Simulation summary

* α-PbO2-type manganese(II) fluoride, (1 1 1) surface plane: DFT (r2SCAN) surface formation energy 0.57 J m-2
* Ta5Ir3O [P63/mcm]: DFT (r2SCAN) volume 15.2 Å3/atom
* LiI (lithium iodide) [I4/mmm, tetragonal]: r2SCAN+D4 magnetic moment per atom 0.00 μB per atom
* Ge2SbAsSe2 [P3m1, trigonal]: r2SCAN+rVV10 volume 24.6 Å3/atom
* rock-salt lutetium monotelluride [Fm-3m, cubic]: DFT (PBEsol) K0 74 GPa
* Mg2VO3 [P-3m1, trigonal]: Boltzmann equation in r2SCAN+U (remark: without scattering by spins) maximum-to-minimum directional phonon thermal conductivity ratio at room temperature from r²SCAN+U 1.4, lattice thermal conductivity κl along the lowest-conductivity direction, calculated with r²SCAN+U at room temperature 24.99 W m-1 K-1, r2SCAN+U BTE lattice thermal conductivity κ_lat at room temperature, averaged over x, y and z 31.06 W m-1 K-1
* YInTe2 [R-3m, rhombohedral], carriers: holes, per-atom: 0.1: DFT (r2SCAN) SC transition temperature (r2SCAN, hole-doped, 0.1 h⁺/atom) 1.5 K, anisotropic Tc at a doping of 0.1 holes per atom (r2SCAN) 1.6 K, r2SCAN electron-phonon coupling constant λ at a doping of 0.1 holes per atom 0.61, r2SCAN ωln for hole doping of 0.1 per atom 6.1 meV
* BeP2 (beryllium diphosphide) [Pna21, orthorhombic], carriers: electrons: a thermal average over PBEsol's bands (fitted to HSE06's) m*_cond (electrons, HSE06 bands) 0.446 m0
* Ca2MgN2 [P21/c, monoclinic]: hybrid DFT (HSE06) computed minimum vertical gap between the valence and conduction bands 2.42 eV
* ZnTh6S4 [Cmcm, orthorhombic]: DFT (r2SCAN) imaginary part of the interband dielectric function averaged over 800–2500 nm 47.8, average 700–1350 nm optical absorption per particle volume for a small spherical nanoparticle in water 4.4 μm² per μm³, average 400–700 nm optical absorption per particle volume for a small spherical nanoparticle in water 31.5 μm² per μm³
* Ba2CeS4 [Pbam, orthorhombic]: r2SCAN+rVV10 K0 49 GPa
* MgNb2O4 [Pmma]: r2SCAN+rVV10 with independent particles and HSE06's gap, at 589 nm birefringence Δn at 589 nm for a photon energy below the direct gap 1.642, refractive index n at 589 nm (below the direct band gap) 3.25
* Mg4P6ON12 [I-43m, cubic], (4 1 1) surface plane: DFT (r2SCAN) (remark: may be polar) surface formation energy 2.25 J m-2
* ordered Rb0.5K0.5Te [P-62m, hexagonal]: r2SCAN+rVV10 with independent particles and HSE06's gap spread in the absorption edge across light polarizations 0.79 eV, ε∞ (IPA) 4.55, maximum theoretical power conversion efficiency (PCE) of a solar absorber layer 500 nm thick 3.8 %, optical absorption coefficient α at 589 nm 0.26 per μm
* Mn2PtO6 [P42/mnm, tetragonal]: r2SCAN+U magnetic moment per atom 0.00 μB per atom
* CaFe2O4-type strontium yttrium oxide: DFT (r2SCAN) shear modulus 68 GPa, Young's modulus E 173 GPa; vs experiment: shear modulus = 64 GPa (polycrystal, 99% dense, ultrasonic pulse-echo), Young's modulus = 162 GPa (orthorhombic)